Computed values

| Crystal | Space group | System | measured | Functional | Average volume per atom [Å³/atom] |
|---|---|---|---|---|---|
| rhombohedral ScCuTe2 | No. 166 | - | - | MACE-MPA-0 (machine-learned potential) | 24.5 |
| monoclinic C2H4O2SSe | No. 7 | 1.5 GPa | C2H4O2SSe (Pc) at ambient pressure: volume 11.87 Å³/atom (173 K, diffraction) | HSE06+D3(BJ) | 10.6 |
| orthorhombic Sn4SSeTe2 | No. 65 | 2 GPa | - | PBEsol | 27.1 |
| Sc6Ni3Zn3BC2 | C2/m | - | - | PBEsol | 15.1 |
| tetragonal Tl2VI5Br | No. 107 | - | - | PBEsol | 33.5 |
| tetragonal RuCo3CuAl3 | No. 99 | - | - | MACE-MPA-0 (machine-learned potential) | 12.5 |
| cubic Mo4Cr3WMn4Mg4 | No. 215 | - | - | SevenNet-l3i5 (machine-learned potential) | 14.2 |
| tetragonal Y4Sc3 | No. 139 | - | - | LDA | 26.3 |